First-principles data

[r2SCAN+rVV10] BiSrBa in P4/nmm: largest spin moment within a sphere = 0.20 μB
[DFT-r2SCAN] rocksalt GdP: largest spin moment within a sphere = 7.02 μB
[DFT-r2SCAN] Zn2Pt9Ni in P4/mmm: largest spin moment within a sphere = 0.99 μB
[r2SCAN+U] VSF3 in P21/c: largest spin moment within a sphere = 1.37 μB, best other order less best altermagnet = -11 meV per magnetic atom
[DFT-r2SCAN] Y3Co7B2 in P63/mmc: largest spin moment within a sphere = 1.74 μB, mean spin splitting in the top 1 eV of filled states = 0.018 eV, mean spin splitting in the bottom 1 eV of empty states = 0.016 eV, largest spin polarisation of a current = 0.0 %, best other order less best altermagnet = 0.0 meV per magnetic atom
[r2SCAN+U] K3AgCo2F9 in C2/m: largest spin moment within a sphere = 2.54 μB
[DFT-r2SCAN] Al3MnZr2 in P63/mmc: largest spin moment within a sphere = 3.49 μB, best other order less best altermagnet = -81 meV per magnetic atom
[DFT-r2SCAN] PdMg3Sc4 in P4/mmm: largest spin moment within a sphere = 0.26 μB
[DFT-r2SCAN] Pd2AgF5 in C2/m: largest spin moment within a sphere = 1.36 μB, best other order less best altermagnet = -8.1 meV per magnetic atom
[DFT-r2SCAN] FeZr6Te2 in P-62m: largest spin moment within a sphere = 1.77 μB
[r2SCAN+rVV10] UY2Na3Te6 in C2/m: largest spin moment within a sphere = 2.80 μB
[DFT-r2SCAN] triclinic WCuO4: largest spin moment within a sphere = 0.68 μB; vs lab value: ordered moment 0.67 μB (triclinic cuproscheelite, for Cu)
[r2SCAN+U+rVV10] Fe2NaFrCl8 in C2/m: largest spin moment within a sphere = 3.90 μB
[r2SCAN+U] CuGa2O4 in I41/amd: largest spin moment within a sphere = 0.74 μB
[r2SCAN+rVV10] YGdCs2Te4 in P-3m1: largest spin moment within a sphere = 7.03 μB
[r2SCAN+U] TiCr2O5 in C2/c: largest spin moment within a sphere = 2.36 μB, best other order less best altermagnet = -11 meV per magnetic atom
[DFT-r2SCAN] AlMn8NbHf2 in P3m1: largest spin moment within a sphere = 3.03 μB
[DFT-r2SCAN] Cr2Mo2V3 in C2/m: largest spin moment within a sphere = 1.67 μB
[r2SCAN+rVV10] Cr3MoSe8 in Pm: largest spin moment within a sphere = 2.17 μB
[r2SCAN+U] Sr2CmMoO6 in P21/c: largest spin moment within a sphere = 6.28 μB, mean spin splitting in the top 1 eV of filled states = 0.030 eV, mean spin splitting in the bottom 1 eV of empty states = 0.010 eV, best other order less best altermagnet = 3.6 meV per magnetic atom
[r2SCAN+U] CrK2OF5 in Cmcm: largest spin moment within a sphere = 0.90 μB
[r2SCAN+rVV10] BiEu2BaNa3Sb2 in Amm2: largest spin moment within a sphere = 6.97 μB, best other order less best altermagnet = -2.0 meV per magnetic atom
[r2SCAN+U] CoCa2O4 in P21/c: largest spin moment within a sphere = 2.94 μB, best other order less best altermagnet = -6.3 meV per magnetic atom
[r2SCAN+rVV10] Gd2CdS4 in Fd-3m: largest spin moment within a sphere = 6.96 μB, mean spin splitting in the top 1 eV of filled states = 0.025 eV, mean spin splitting in the bottom 1 eV of empty states = 0.027 eV, best other order less best altermagnet = 0.0 meV per magnetic atom